Simulation summary

Within vdW-DF-C09, tetragonal Na2K2SSe (space group P4mm) is found to have a calculated largest energy gap near the Fermi level of 2.190 eV and a calculated energy gap between occupied and unoccupied states of 2.190 eV.

Sulfur incorporated on the oxygen sublattice (S(O)) in anti-Ruddlesden–Popper Bi2Ca4O (1 out of 5) was studied in HSEsol+SOC, where its calculated largest energy gap near the Fermi level equals 0.900 eV and its calculated energy gap between occupied and unoccupied states equals 0.900 eV.

Within TM, Li substituting for Cu in CaLaCuTe3 (space group Cmcm) (1 in 6) is found to have a calculated largest energy gap near the Fermi level of 0.823 eV and a calculated energy gap between occupied and unoccupied states of 0.823 eV.

A neutral missing hydrogen atom (v(H)) (site 2 of 4) in triclinic H4MnPO5F (space group P-1) (24-atom simulation cell) was studied in HSE06+SOC (remark: doubtful), where its calculated largest energy gap near the Fermi level equals 2.415 eV.

Within HISS, nitrogen incorporated on the oxygen sublattice (N(O)) (site 5 of 5) in monoclinic Lu2Si2O7 (lutetium disilicate) (space group P21/m) (1 out of 28) (remark: doubtful) is found to have a calculated largest energy gap near the Fermi level of 3.991 eV. In the lab, undoped Lu2Si2O7 (C2/m) shows an optical gap of 7.15 eV (10 K, exciton peak in synchrotron VUV luminescence excitation).

Within DD-RSH-CAM, trigonal Ga7InSe6S2 (space group P3m1) is found to have a calculated largest energy gap near the Fermi level of 2.099 eV and a calculated energy gap between occupied and unoccupied states of 2.099 eV.

Within HSE, triclinic GaPSe3Te (space group P1) is found to have a calculated largest energy gap near the Fermi level of 1.806 eV and a calculated energy gap between occupied and unoccupied states of 1.806 eV.

Indium incorporated on the scandium sublattice (In(Sc)) in scheelite scandium orthovanadate (1 out of 4) was studied in HSE, where its calculated largest energy gap near the Fermi level equals 3.852 eV and its calculated energy gap between occupied and unoccupied states equals 3.852 eV. Measurements on undoped ScVO4 (I41/amd) find an optical gap of 3.49 eV (77 K, lowest band of the luminescence excitation spectrum).

Within DD-PBE0, orthorhombic Hf2PbBaO6 (space group Imm2) is found to have a calculated largest energy gap near the Fermi level of 5.177 eV and a calculated energy gap between occupied and unoccupied states of 5.177 eV.

Within HSE12s, yttrium incorporated on the scandium sublattice (Y(Sc)) in a sheet of InScS3 (1 out of 4) is found to have a calculated largest energy gap near the Fermi level of 3.220 eV and a calculated energy gap between occupied and unoccupied states of 3.220 eV.

Within HSE, a neutral arsenic-on-indium antisite defect (As(In)) in trigonal Al3InAs3Sb (space group P3m1) (32-atom simulation cell) is found to have a calculated largest energy gap near the Fermi level of 0.660 eV and a calculated energy gap between occupied and unoccupied states of 0.660 eV.

rhombohedral Al2In3N5 (space group R-3m) was studied in DD-r2SCANH, where its calculated largest energy gap near the Fermi level equals 2.872 eV and its calculated energy gap between occupied and unoccupied states equals 2.872 eV. Experimentally, Al0.40In0.60N (alloy, P63mc) has an optical gap of 2.3 eV (film, 298 K, apparent gap, high residual carrier concentration, optical transmittance).

Within HSE, boron incorporated on the germanium sublattice (B(Ge)) (site 1 of 2) in orthorhombic TiZrGe2O8 (space group Cmm2) (1 out of 4) (remark: doubtful: the moment doesn't fit the electron count, so bands are partly filled on this k-mesh) is found to have a calculated largest energy gap near the Fermi level of 3.535 eV, a calculated energy gap between occupied and unoccupied states of 0.000 eV, a M_tot per cell of 0.750 μ_B and a largest atomic spin magnetic moment of 0.220 μ_B.

Within RS-DDH, lead incorporated on the aluminum sublattice (Pb(Al)) (site 4 of 5) in monoclinic Al5In3N8 (space group Cm) (1 out of 10) is found to have a calculated largest energy gap near the Fermi level of 1.217 eV and a calculated energy gap between occupied and unoccupied states of 0.000 eV.

Lutetium incorporated on the lanthanum sublattice (Lu(La)) in rhombohedral BiLa3O6 (space group R-3) (1 out of 12) was studied in N12, where its calculated largest energy gap near the Fermi level equals 2.800 eV and its calculated energy gap between occupied and unoccupied states equals 2.800 eV.

rhombohedral W2Ba3O9 (space group R-3c) was studied in HSE, where its calculated largest energy gap near the Fermi level equals 5.130 eV and its calculated energy gap between occupied and unoccupied states equals 5.130 eV.

Within B3PW91, Ge substituting for Si in Ag2CdSiS4 (space group Pmn21) (1 in 4) is found to have a calculated largest energy gap near the Fermi level of 2.425 eV and a calculated energy gap between occupied and unoccupied states of 2.425 eV. Experimentally, undoped Ag2CdSiS4 (Pmn21) has a band gap of 2.56 eV (powder, diffuse reflectance).

Within HSE, indium incorporated on the gallium sublattice (In(Ga)) (site 2 of 2) in beta-gallium sesquiselenide (space group Cc) (1 out of 12) is found to have a calculated largest energy gap near the Fermi level of 2.045 eV and a calculated energy gap between occupied and unoccupied states of 2.045 eV. When undoped Ga2Se3 (β, Cc) is measured, the band gap is 1.98 eV (300 K, electrical).

Within HSE, nitrogen incorporated on the oxygen sublattice (N(O)) (site 2 of 2) in monoclinic AuLaOS (space group P21) (1 out of 8) (remark: doubtful: a missing or small moment may come from starting with too little spin, or none) is found to have a calculated largest energy gap near the Fermi level of 3.030 eV and a calculated energy gap between occupied and unoccupied states of 0.000 eV.

A neutral missing nitrogen atom (v(N)) (next to 3 Al and 1 In) in orthorhombic Al3InN4 (space group Amm2) (32-atom simulation cell) was studied in r²SCAN, where its calculated largest energy gap near the Fermi level equals 1.967 eV and its calculated energy gap between occupied and unoccupied states equals 0.000 eV.

A neutral missing silicon atom (v(Si)) (site 1 of 2) in tetragonal ScSi2TaO8 (space group I-4) (48-atom simulation cell) was studied in HSE, where its calculated largest energy gap near the Fermi level equals 2.814 eV, its calculated energy gap between occupied and unoccupied states equals 2.814 eV, its M_tot per cell equals 4 μ_B and its largest atomic spin magnetic moment equals 0.817 μ_B.

orthorhombic MgSeO4 (magnesium selenate) (space group Pnma) was studied in DSH, where its calculated largest energy gap near the Fermi level equals 8.409 eV and its calculated energy gap between occupied and unoccupied states equals 8.409 eV.

Within r2SCAN0, scandium incorporated on the gallium sublattice (Sc(Ga)) in rock-salt gallium mononitride (1 out of 16) is found to have a calculated largest energy gap near the Fermi level of 3.053 eV and a calculated energy gap between occupied and unoccupied states of 3.053 eV. In the lab, undoped GaN (phase not stated) shows a band gap of 3.4 eV (direct, approximate).

Within r²SCAN, hexagonal Ca3BaSe4 (space group P63/mmc) is found to have a calculated largest energy gap near the Fermi level of 2.268 eV and a calculated energy gap between occupied and unoccupied states of 2.268 eV.

Within HSE, a neutral calcium-on-barium antisite defect (Ca(Ba)) (site 1 of 2) in trigonal Fe2CaBa3O9 (space group P-3m1) (30-atom simulation cell) is found to have a calculated largest energy gap near the Fermi level of 1.897 eV, a calculated energy gap between occupied and unoccupied states of 1.897 eV, a M_tot per cell of 0.000 μ_B and a largest atomic spin magnetic moment of 2.763 μ_B.

Oxygen incorporated on the fluorine sublattice (O(F)) (site 1 of 3) in monoclinic PdCaF5 (space group C2/c) (3.33% O substitution) was studied in HSE (remark: doubtful: a hybrid seldom loses a moment, so this one has probably kept a false state from its start), where its calculated largest energy gap near the Fermi level equals 0.462 eV, its calculated energy gap between occupied and unoccupied states equals 0.000 eV, its M_tot per cell equals 0.000 μ_B and its largest atomic spin magnetic moment equals 0.700 μ_B.

Within r2SCANh, a neutral missing gallium atom (v(Ga)) in monoclinic SnGaMgN3 (space group Cc) (36-atom simulation cell) is found to have a calculated largest energy gap near the Fermi level of 1.356 eV, a calculated energy gap between occupied and unoccupied states of 1.356 eV, a M_tot per cell of 3 μ_B and a largest atomic spin magnetic moment of 0.725 μ_B.

Neutral interstitial lithium (Li(i)) in monazite-type calcium selenate (space group P21/c) (24-atom simulation cell) was studied in HSE (remark: doubtful), where its calculated largest energy gap near the Fermi level equals 2.410 eV.

monoclinic Al2CuSe3I (space group Cm) was studied in HSE, where its calculated largest energy gap near the Fermi level equals 2.386 eV and its calculated energy gap between occupied and unoccupied states equals 2.386 eV.

Within r²SCAN, MgCd2S3 (space group Immm) is found to have a calculated largest energy gap near the Fermi level of 1.195 eV and a calculated energy gap between occupied and unoccupied states of 1.195 eV.

Within LC-ωPBE, Pt substituting for P in CuPN2 (space group I-42d) (1 in 8) (remark: doubtful) is found to have a calculated largest energy gap near the Fermi level of 4.935 eV.

Within r2SCAN+D3(BJ)-ATM, arsenic incorporated on the nitrogen sublattice (As(N)) (site 2 of 3) in α-phosphorus(V) nitride (space group C2/c) (1 out of 20) is found to have a calculated largest energy gap near the Fermi level of 2.715 eV and a calculated energy gap between occupied and unoccupied states of 2.715 eV. In experiments on P3N5 (amorphous), the optical gap is 5.1 eV (film, approximate value).